[BEEF-vdW] LiNbIrTl intermetallic (#216) (remark: without LO-TO splitting): highest zone-center phonon = 420 cm-1
[PET-OMAD-S+D3(BJ) (machine-learned potential)] AgH4MoNSe4 (#82) (remark: without LO-TO splitting): highest zone-center phonon = 3201 cm-1
[MACE-MPA-0+D3(BJ) (machine-learned potential)] LuGeNO2 (Imma) (remark: without LO-TO splitting): highest zone-center phonon = 740 cm-1
[PBEsol] Au5Ge (C2/m) (remark: without LO-TO splitting): highest zone-center phonon = 137 cm-1
[Stillinger-Weber (force field)] ordered HgSe0.75Te0.25 (#160), +2.4% biaxial strain in the (11-20) plane (remark: without LO-TO splitting): highest zone-center phonon = 207 cm-1
[PBEsol] ScAl3Si2O10 (Pnn2) (remark: without LO-TO splitting): highest zone-center phonon = 1036 cm-1
[r2SCAN] Sc4As3S (Cmmm), on the lattice of Sc4As3Se (remark: without LO-TO splitting): highest zone-center phonon = 277 cm-1
[r2SCAN] Mg2SiO4 (dimagnesium silicate) (#164), +1.2% uniaxial strain along [11-20] (remark: without LO-TO splitting): highest zone-center phonon = 982 cm-1 [measured: unstrained Mg2SiO4 (spinel, Fd-3m): highest zone-centre phonon 837 cm⁻¹ (powder, micro-Raman)]
[r2SCAN] Rb2Cu2SSe (#38) (remark: without LO-TO splitting): highest zone-center phonon = 405 cm-1
[PET-OMat-S (machine-learned potential)] L12 CrPt3 (#221), -0.75% biaxial strain in the (001) plane (remark: without LO-TO splitting): highest zone-center phonon = 201 cm-1
[PBEsol] AuAsTe4 (#12), +0.75% uniaxial strain along [100] (remark: without LO-TO splitting): highest zone-center phonon = 157 cm-1
[PBEsol] Fe6AlGaSi4 (I4/mmm), +3% uniaxial strain along [001] (remark: without LO-TO splitting): highest zone-center phonon = 415 cm-1
[PBEsol] rubidium lithium selenide RbLiSe (#129) (remark: without LO-TO splitting): highest zone-center phonon = 359 cm-1
[HSE12s] Cd5ZnSSe5 (R3) (remark: without LO-TO splitting): highest zone-center phonon = 271 cm-1
[HSE06] Ba3Zn2P4 (C2/m) (remark: without LO-TO splitting): highest zone-center phonon = 428 cm-1
[GFN1-xTB (tight binding)] CoSi (cobalt monosilicide) (#62), +0.5% uniaxial strain along [010] (remark: doubtful: it relaxed to a cell whose proportions differ from the given one's by over 8%; without LO-TO splitting): highest zone-center phonon = 408 cm-1 [measured: unstrained CoSi (P213): highest zone-centre phonon 420 cm⁻¹ (single crystal, infrared reflectivity)]
[PBEsol] HfNb5Pd2 intermetallic (#71) (remark: without LO-TO splitting): highest zone-center phonon = 225 cm-1
[SevenNet-0 (machine-learned potential)] FeAl (Pm-3m) (remark: without LO-TO splitting): highest zone-center phonon = 228 cm-1
[PET-OMAD-S (machine-learned potential)] SrSnSSe (#25) (remark: without LO-TO splitting): highest zone-center phonon = 211 cm-1
[rVV10] In2Te2BrI (Cm) (remark: without LO-TO splitting): highest zone-center phonon = 205 cm-1
[r2SCAN] Ti3RhNi2 (P4/mmm) (remark: without LO-TO splitting): highest zone-center phonon = 271 cm-1
[PBEsol] magnesium mercury zinc telluride MgHg2ZnTe4 (#156), +1.12% shear strain between [11-20] and [0001] (remark: without LO-TO splitting): highest zone-center phonon = 260 cm-1
[r2SCAN] BeO (Pm-3n) (remark: without LO-TO splitting): highest zone-center phonon = 1025 cm-1 [measured: BeO (bromellite, P63mc): highest zone-centre phonon 1097 cm⁻¹ (Raman)]
[HSE06] MgPdZn2 (I4/mmm) (remark: without LO-TO splitting): highest zone-center phonon = 276 cm-1
[PET-OMAD-S (machine-learned potential)] Ba2PtZn intermetallic (#38) (remark: without LO-TO splitting): highest zone-center phonon = 167 cm-1
[r²SCAN+D3(BJ)] In2BiSbS2 (Cm), -3% uniaxial strain along [010], other dimensions held (remark: without LO-TO splitting): highest zone-center phonon = 282 cm-1
[r2SCAN] MoNi5 intermetallic (#65), at 8 GPa (remark: without LO-TO splitting): highest zone-center phonon = 291 cm-1
[rVV10] calcium bismuth oxide CaBi2O4 (#166), on the lattice of SrBi2O4 (remark: without LO-TO splitting): highest zone-center phonon = 632 cm-1
[LDA] titanium tin selenide TiSn2Se6 (#12) (remark: without LO-TO splitting): highest zone-center phonon = 271 cm-1
[r2SCAN] GaN (gallium(III) nitride), +2% biaxial strain in the (10-10) plane (remark: without LO-TO splitting): highest zone-center phonon = 666 cm-1 [measured: unstrained GaN (P63mc): highest zone-centre phonon 692 cm⁻¹ (300 K, inelastic x-ray scattering)]
[r2SCAN] Au3Ag2 intermetallic (#12), +2.4% biaxial strain in the (001) plane (remark: without LO-TO splitting): highest zone-center phonon = 145 cm-1
[rVV10] AlSiS3 (#162), on the lattice of InSiS3 (remark: without LO-TO splitting): highest zone-center phonon = 581 cm-1